| Crystal | Symmetry | Case | Functional | Remark | Static k value | measured |
|---|---|---|---|---|---|---|
| Y2CN2O2 | P6_3/mmc, hexagonal | +2.25% [0001] uniaxial strain, lateral dimensions fixed | GGA-PBEsol | - | 12.5 | - |
| SrV2O6 | C2/m, monoclinic | - | r²SCAN | - | 21.9 | - |
| CdB2PbO6 | R-3, rhombohedral | biaxially strained by +1.2% in the (10-10) plane | r²SCAN | - | 11.2 | - |
| chalcopyrite CuAlS2 | - | uniaxially strained by +2% along [001] | r²SCAN | - | 8.0 | unstrained CuAlS2 (I-42d): static permittivity 7 |
| CdSiO3 | R-3 | - | r²SCAN | - | 11.6 | - |
| Cs2MgH4 | I4/mmm, tetragonal | biaxially strained by -2.4% in the (100) plane | r²SCAN | - | 9.6 | - |
| rhombohedral BaTiO3 | R3m, rhombohedral | uniaxially strained by +0.75% along [11-20] | r²SCAN | - | 44.9 | unstrained BaTiO3 (trigonal perovskite, R3m): static permittivity 500 (173 to 203 K, approximate, below 100 MHz) |
| Sc2Se3 | Fddd | - | r²SCAN | doubtful | 21.3 | - |
| K4SnPbSe2Te2 | Pm, monoclinic | - | r²SCAN | - | 10.1 | - |
| Cs2Rb2OIBr | I4mm | - | GGA-PBEsol | doubtful | 8.8 | - |
| half-Heusler HfPtPb | F-43m, cubic | - | GGA-PBEsol | doubtful | 23.6 | - |
| NaCd2InSe3S | Cm, monoclinic | - | GGA-PBEsol | doubtful | 9.6 | - |
| Rb2AcYS4 | P2/m, monoclinic | constrained to the Rb2AcYSe4 lattice | r²SCAN | - | 16.6 | - |
| VRuP | F-43m | - | r²SCAN | - | 42.4 | - |
| Na2LiPO4 | I-42m, tetragonal | - | GGA-PBEsol | - | 6.4 | - |
| Mg3Nb2O8 | R-3m, rhombohedral | - | GGA-PBEsol | - | 8.8 | - |
| Na2AgScCl6 | R-3 | - | GGA-PBEsol | - | 9.2 | - |
| Na3Sr3AsSb2 | P-62m, hexagonal | - | GGA-PBEsol | doubtful | 17.2 | - |
| baddeleyite-type TaNO | - | biaxially strained by +0.8% in the (010) plane | r²SCAN | - | 25.4 | - |
| K3Rh3Te5Se | Cm, monoclinic | - | GGA-PBEsol | doubtful | 18.4 | - |
| LaLu3N2Se2F2 | Cm, monoclinic | - | GGA-PBEsol | - | 15.3 | - |
| cubic spinel Zn2GeO4 | - | - | r2SCAN+D3(BJ)-ATM | - | 11.7 | Zn2GeO4 (R-3): static permittivity 7.02 (polycrystal, infrared dispersion analysis) |
| Ba5TeSe4 | Immm, orthorhombic | - | r²SCAN | - | 12.7 | - |
| Ba4SSe3 | Cmmm, orthorhombic | biaxially strained by -2.4% in the (100) plane | GGA-PBEsol | - | 13.8 | - |